Simulation summary

Within HSE06, UAs₂ (uranium diarsenide) (Pnma) is found to have a computed band-gap energy of 0.00 eV. Experimentally, UAs2 (P4/nmm) has a band gap of 0 eV (a metal, no gap).

Within HSE06, RhSrRbF₆ (F4̄3m) is found to have a computed band-gap energy of 4.71 eV.

CuAu-ordered copper gallium telluride was studied in PBEsol, where its V/N equals 26.9 Å3/atom.

Within rMS-RPBEl, AgGdOTe (P4/nmm) is found to have a net magnetic moment μ of 1.75 μB per atom.

CdBH5 (C2/c) (-1.5% biaxial strain in the (001) plane, other dimensions held) was studied in LDA, where its electron effective mass m* equals 0.55 m₀.

Within PBEsol, PbSb2O6-type nickel antimonate is found to have a theoretical density of 6.492 g/cm^3, a mean nearest-neighbour (NN) spacing of 2.018 Å, an a of 5.184 Å, a lattice parameter c of 4.376 Å and a mean distance d_avg of the 6 nearest atoms from the Ni site of 2.111 Å. As measured, it has a = 5.076, c = 4.533 Å (powder XRD).

W₄CrSc (Cm) was studied in HSE12, where its V/N equals 15.8 Å3/atom.

Within HSE06, La2TaN3O (Immm) is found to have a computed direct band gap of 1.263 eV, a mh* (harmonic average over directions) of 0.383 m₀, a Hill-averaged shear modulus GH of 104.4 GPa, an isotropic Young's modulus in the Voigt–Reuss–Hill (VRH) scheme of 265.7 GPa, a VRH Poisson's ratio of 0.273 and a speed of sound (longitudinal, polycrystalline) of 6.332 km/s.

Within PBEsol, D03 triiron aluminide ((111)-plane biaxial strain: -2%) is found to have an a of 5.603 Å, a theoretical density of 7.348 g/cm^3, a mean nearest-neighbour (NN) spacing of 2.409 Å, a minimum first-shell coordination distance d_min of Al of 2.413 Å, a maximum first-shell Al–neighbour separation r_max of 2.466 Å and an out-of-plane strain ε⊥ for the (111) orientation of 0.880 %. Experiment gives unstrained Fe3Al (DO3, Fm-3m) a = 5.789 Å (298 K). Experiment gives unstrained Fe3Al (Fm-3m) a density of 6.7 g/cm³.

Within HISS, Au₄Pt₂Ca (I4/mmm) (ε = +2.4% along [110], all other strain components zero) is found to have a density of states within about 0.2 eV of the Fermi energy of 0.296 states/eV per atom.

Within SOGGA, Hg₂Ba (Imma) is found to have a density of states within about 0.4 eV of the Fermi energy of 0.670 states/eV per atom.

BaZrS3 (I4/mcm) was studied in HSE06, where its incompressibility equals 76 GPa.

HgAs₂ (Pna2₁) (keeping the ZnAs₂ lattice) was studied in PBEsol (remark: doubtful), where its mh* (harmonic average over directions) equals 0.280 m₀.

Within HSE06, TiHfSi (P4/nmm) is found to have a computed band-gap energy of 0.00 eV.

CoN₂ (cobalt pernitride) (P2₁/c) (keeping the IrN₂ lattice) was studied in r2SCAN, where its density of states within about 0.4 eV of the Fermi energy equals 0.302 states/eV per atom, its spin polarization ratio near the Fermi energy equals -51.69 % and its largest on-site spin moment equals 1.535 μB.

Within MACE-MPA-0 (machine-learned potential), Ni₄PdPt₃ (Pmm2) is found to have a formation energy from the elements of -0.03 eV per atom.

Within r2SCAN, ZnBeSi₂P₄ (Aem2) is found to have a computed band-gap energy of 0.25 eV.

Within r2SCAN, In₂Ni₃ (P3̄m1) is found to have a computed band-gap energy of 0.00 eV.

AuAl8 (I4/mmm) (+1.5% biaxial strain in the (100) plane) was studied in r2SCAN, where its density of states within about 0.2 eV of the Fermi energy equals 0.312 states/eV per atom, its energy relative to the unstrained structure equals 4.347 meV per atom and its mean in-plane normal stress in the tension-positive convention equals 2.776 GPa.

cubic perovskite barium titanium oxide (at a pressure of 4 GPa) was studied in rigid-ion Morse (force field), where its V/N equals 12.5 Å3/atom. When BaTiO3 (Pm-3m) at ambient pressure is measured, the volume is 12.86 Å³/atom (diffraction).

HgCd₃Se₂Te₂ (Amm2) was studied in AM05 (remark: doubtful: it includes the strain energy of another functional's geometry), where its formation energy from the elements equals -0.39 eV per atom.

Within MACE-MPA-0 (machine-learned potential), TaTiIr6 (P-6m2) is found to have an incompressibility of 346 GPa.

Within r2SCAN, ordered Cd₀.₂₅Zn₀.₇₅O (Cm) is found to have an electron effective mass m* of 0.14 m₀.

Ag₃Pt₃La₂ (Amm2) was studied in r2SCAN, where its a equals 4.593 Å, its b equals 5.845 Å, its lattice parameter c equals 12.72 Å, its theoretical density equals 11.54 g/cm^3, its mean nearest-neighbour (NN) spacing equals 2.872 Å and its minimum first-shell coordination distance d_min of Ag equals 2.824 Å.

Within PET-OMat-S (machine-learned potential), CoRhAs2 (Pmn21) is found to have a formation energy from the elements of -0.34 eV per atom.

La₂STeH₂ (P3̄m1) ([11̄00] axis strained uniaxially by +2%) was studied in evGW0@r2SCAN, where its computed direct band gap equals 3.134 eV.

Within HSE06, RuTaGe (P6̄m2) is found to have a minimum optical phonon frequency ω_min at the Γ point (imaginary modes negative) of 120.8 cm⁻¹.

Pd₄CrTi (C2/m) was studied in LDA (remark: not the ground state), where its density of states within about 0.2 eV of the Fermi energy equals 0.773 states/eV per atom, its spin polarization ratio near the Fermi energy equals 5.28 % and its largest on-site spin moment equals 2.546 μB.

Within SOGGA11, NbMo₄N₄ (I4/m) is found to have a V/N of 10.6 Å3/atom.

Sn9Ge3Si8 (C2) was studied in r2SCAN, where its minimum first-shell coordination distance d_min of Si equals 2.447 Å and its maximum first-shell Si–neighbour separation r_max equals 2.614 Å.

ZrWO4 (I41/amd) was studied in SevenNet-0 (machine-learned potential), where its minimum optical phonon frequency ω_min at the Γ point (imaginary modes negative) equals 46.54 cm⁻¹.

Within PET-OMAD-S+D3(BJ) (machine-learned potential), Bi₂Te₃ (bismuth(III) telluride) (P3̄m1) ((0001)-plane biaxial strain: -1%) is found to have a V/N of 31.7 Å3/atom. In experiments on unstrained Bi2Te3 (R-3m), the volume is 33.87 Å³/atom (diffraction).